ordered Nb2WSi1.5Ge0.5 (space group Cm, No. 8) was studied in HSE06, where its calculated electronic band gap equals 0.00 eV.
cubic KTaO3 was studied in HSE06, where its calculated electronic band gap equals 3.51 eV. When it is measured, the band gap is 3.6 eV (n-type).
W3GaC2 (space group P63/mmc, No. 194) (-1.6% biaxial strain in the (0001) plane) was studied in TASK, where its calculated electronic band gap equals 0.00 eV.
Within PBEsol+DMFT, cubic perovskite SmNiO3 (started as Pm-3m) (remark: 4f levels left out) is found to have a calculated electronic band gap of 0.00 eV.
Within HSE06, Co6PtGe4 (space group P3m1, No. 156) (+1.5% biaxial strain in the (0001) plane) is found to have a calculated electronic band gap of 0.00 eV.
BiFeO3 (space group P4mm, No. 99) (-1.2% uniaxial strain along [110]) was studied in HSE06, where its calculated electronic band gap equals 3.01 eV.
Within PBEsol, Ir4CuPd3 (space group Fmm2, No. 42) is found to have a calculated electronic band gap of 0.00 eV.
Within WC, RuPtCoAl3 (space group P4mm, No. 99) (+3% biaxial strain in the (001) plane) is found to have a calculated electronic band gap of 0.00 eV.
Within HSE06, cubic CaVO3 (on the lattice of SrVO3) is found to have a calculated electronic band gap of 0.00 eV.
Within Hartree-Fock, ThTlAuSe3 (space group Cmcm, No. 63) is found to have a calculated electronic band gap of 7.22 eV.
cristobalite-type GeO2 (space group P41212, No. 92) was studied in HSE06, where its calculated electronic band gap equals 5.50 eV. Experimentally, GeO2 (rutile, P42/mnm) has a band gap of 4.6 eV (single crystal, spectroscopic ellipsometry).
ZrNi3Ge2Si2 (space group Pm) (+1.8% shear strain between [010] and [100]) was studied in r2SCAN, where its calculated electronic band gap equals 0.00 eV.
Within r2SCAN, ordered MoS1.5Se0.5 (space group R3m, No. 160) is found to have a calculated electronic band gap of 0.23 eV. In the lab, MoS1.5Se0.5 (alloy, P63/mmc) shows an optical gap of 1.79 eV (1 layer, photoluminescence).
Within r2SCAN, Sr2ZrNbO6 (space group I4/m, No. 87) is found to have a calculated electronic band gap of 0.00 eV.
Mn3Al3SiGe2 (space group Amm2, No. 38) was studied in PBEsol0, where its calculated electronic band gap equals 2.73 eV.
Within HISS, Ba2MnP2O8 (space group C2/m, No. 12) is found to have a calculated electronic band gap of 4.51 eV.